Computed values

Compound, Symmetry, System, Method, Remark, Calculated band gap [eV], expt.
cubic AgLiNaP, F-43m, -, DFT-HSE06, -, 0.7, -
trigonal magnesium carbonate (MgCO3), P321, -2% uniaxial deformation along [0001], B1WC, -, 6.7, -
monoclinic Ge5Si3, Cm, "biaxial ε_∥ = -2%, (010) plane", DFT-PBEsol, doubtful: the gap is so narrow that the bands may be crossed or inverted, 0.1, -
ErPdSb, F-43m, -, vdW-DF-cx+U, doubtful: so small a gap may close between the k-points, 0.1, "band gap = 0.28 eV (polycrystal, Arrhenius slope of high-temperature resistivity)"
tetragonal Sc4Se3Si, I4/mmm, -1% uniaxial deformation along [100], DFT-HSE06, -, 0.0, -
Mg2CdHgZnTe5, Cm, -, HISS+SOC, -, 2.0, -
monoclinic AcK2ScSe4, P2/m, -, DFT-HSE06, -, 2.7, -
cubic AuCuY2, Fm-3m, in the Y2CuGa lattice, DFT-HSE06, -, 0.0, -
monoclinic CdPb3SSe2Te, Cm, in the CdHg3Se2STe lattice, HSE12, -, 1.3, -
Al3N2P, P3m1, +3% shear strain between [0001] and [11-20], DFT-HSE06, -, 0.0, -
tetragonal Mg4SeTe3, I-42m, -, evGW@r2SCAN, -, 4.0, -
rhombohedral As2CdLi2Zn, R3m, -, DFT-HSE06, -, 1.0, -